Calculated properties

Crystal, Space group, Case, lab value, Method, Remark, Theoretical band gap E_g [eV]
Cs2CdSnTeSe3, Cm, -, -, HSE06 hybrid DFT, -, 2.51
LaAu2ZnGe, P4/nmm, on the lattice of LaAu2ZnSn, -, GGA-PBEsol, -, 0.00
Mg3SnPb2As3Sb3, Cm, using the Cd3SnPb2As3Sb3 cell parameters, -, optB88-vdW, -, 0.00
NaBaVF6, P312, -1% biaxial strain in the (0001) plane, -, HSE06 hybrid DFT, -, 3.72
carbon diselenide (CSe2), P4_2/mnm, -, -, B1WC, -, 3.43
CeCoSi, P4/nmm, -, "band gap = 0 eV (a metal, no gap)", GGA-PBEsol, -, 0.00
MgAg2SiTe4, I-42m, -0.5% axial strain in the [110] direction, -, HSE06 hybrid DFT, -, 1.42
europium trifluoride (EuF3), P6_3/m, -, -, HSE06 hybrid DFT, doubtful, 4.49
Co2WSi3, P-4m2, +0.8% biaxial strain in the (001) plane, -, HSE06 hybrid DFT, -, 0.70
nitrogen oxychloride (NOCl), Pnma, at a pressure of 4 GPa, -, HSE06+D3, -, 2.69
Ti2RuGe2, P4/mbm, -, -, HSE06 hybrid DFT, -, 0.00
C4H12F4O2S2Sn2, P-1, at a pressure of 4.5 GPa, -, HISS+SOC, -, 5.35
TiMnFe2Ir2Al2, P-4m2, "P-4m2 site ordering, fraction of unlike pairs = 67%", -, PBEsol+DMFT, -, 0.00
LaGdO3, P2/c, -, -, HISS, -, 5.97
Mg4Sn3S7, Imm2, at a pressure of 1 GPa, -, AM05, -, 0.26
SbAlCl6, C2/m, -, -, DD-r²SCANH, -, 6.18
YNbSe4, C2/c, -, -, TASK, -, 0.37
C7H8Te, P21, -, -, r²SCAN+rVV10, -, 2.83
Sr2Ta2O7, Cmc21, +1.5% uniaxial strain along [010], unstrained Sr2Ta2O7 (Cmcm): band gap = 4.6 eV, TASK, -, 3.96
TiNb2Ge, Cmcm, -, -, HSE06 hybrid DFT, -, 0.00
Sc2Y2GaN5, R-3m, on the lattice of Sc2In2GaN5, -, AM05, -, 0.15
Pd3NiAu2, P4/mmm, using the Pd3NiCu2 cell parameters, -, GGA-PBEsol, -, 0.00
BaSrAg2Sb2, P-3m1, -, -, HSE06 hybrid DFT, -, 0.49
CaPt2Au4, I4/mmm, +2.4% axial strain in the [110] direction, -, WC, -, 0.00